First-principles data

Formula	Space group	System	Functional	Remark	Result	expt.
Pd5ScS	#123	-	DFT-r2SCAN	-	electron-phonon resistivity at 300 K 57.5 μΩ-cm	-
Si3Ge2Sn	#119	ε_[001] = -1.2%, uniaxial	DFT-r2SCAN	without LO-TO splitting	ω_max(Γ) 462 cm^-1	-
1T-chromium diselenide	-	-	PBEsol+DMFT	-	theoretical band gap Eg 0.00 eV	CrSe2 (1H (trigonal prismatic) monolayer, P63/mmc): band gap 0.75 eV (monolayer, film, nanostructure, scanning tunneling spectroscopy)
ordered Ge0.5Si0.5C	#187	ε_[11-20] = -0.5%, uniaxial	r2SCAN+D3(BJ)	without LO-TO splitting	ω_max(Γ) 946 cm^-1	-
InCaSr2O	#123	-	MS-PBEl	-	theoretical band gap Eg 0.00 eV	-
ordered Sr0.5Ca0.5O	#141	-	r2SCAN+D3(BJ)	-	volume 15.3 Å³/atom	-
ordered Sn0.75Si0.25O2	#143	-	DFT-r2SCAN	-	volume 21.5 Å³/atom	-
Hf2VTiN4	Pmm2	-	optB86b-vdW	doubtful: it includes the strain energy of another functional's geometry	ΔHf -1.75 eV/atom	-
TiHf2N2	#166	-	BEEF-vdW	-	theoretical band gap Eg 0.00 eV	-
InRuMg2	#194	-	HSE12s	-	average DOS within approximately ±0.2 eV of the Fermi level 0.471 states/eV per atom	-
BaSr7Sn16	Pm	-	PET-OMAD-S (machine-learned potential)	-	ΔHf -0.54 eV/atom	-
Mg3ZnO4	C2/m	-0.8% biaxial strain in the (010) plane	PBEsol on HSE06 bands + spin-orbit coupling	-	isotropically averaged electron mobility μe at room temperature 241.6 cm² V⁻¹ s⁻¹; electron mobility at room temperature averaged over directions in the strained plane 247.2 cm² V⁻¹ s⁻¹; 300 K electron mobility, perpendicular to the plane of strain 230.5 cm² V⁻¹ s⁻¹	-